DFT-PBEsol predicts that HfTi3O8 (C222) (remark: without LO-TO splitting) has a top optical phonon of 833 cm-1.
PBE+D3(BJ) predicts that ordered In0.25Ga0.75Se0.5S0.5 (P3m1, #156) (-1.5% uniaxial strain along [1-100]) (remark: without LO-TO splitting) has a top optical phonon of 324 cm-1.
rev-vdW-DF2 predicts that 1T-PtSe2 (P-3m1, #164) (+2% uniaxial strain along [0001], other dimensions held) (remark: without LO-TO splitting) has a top optical phonon of 219 cm-1.
MACE-MPA-0+D3(BJ) (machine-learned potential) gives InAl2Sb3 (P3m1) (at 4.5 GPa) (remark: without LO-TO splitting) a top optical phonon of 334 cm-1.
DFT-PBEsol predicts that ordered CdS0.5Se0.5 (R-3m, #166) (remark: without LO-TO splitting) has a top optical phonon of 217 cm-1.
As measured, MoSSe (Janus 2H-type monolayer, P3m1) has a highest zone-centre phonon of 441 cm⁻¹ (monolayer, 298 K, Raman). PBE+D3(BJ) gives 3R-MoSSe (R3m, #160) (-3% biaxial strain in the (0001) plane) (remark: without LO-TO splitting) a top optical phonon of 449 cm-1.
MACE-MPA-0 (machine-learned potential) predicts that CuIO3 (P63, #173) (remark: doubtful: it relaxed to a cell whose proportions differ from the given one's by over 8%; without LO-TO splitting) has a top optical phonon of 637 cm-1.
DFT-PBEsol gives WP (P-6m2) (remark: without LO-TO splitting) a top optical phonon of 405 cm-1.
revPBE gives ordered K0.5Li0.5TaO3 (R3, #146) (remark: without LO-TO splitting) a top optical phonon of 910 cm-1.
DFT-PBE predicts that a nanosheet of RuOCl2 (+2% biaxial strain in its plane) (remark: without LO-TO splitting) has a top optical phonon of 662 cm-1.
PET-MAD-S 1.6 (machine-learned potential) gives NaCuI2 (P4/mmm) (remark: without LO-TO splitting) a top optical phonon of 194 cm-1.
In experiments on Te (P3121), the highest zone-centre phonon is 142 cm⁻¹ (Raman). revPBE gives t-Te (remark: without LO-TO splitting) a top optical phonon of 133 cm-1.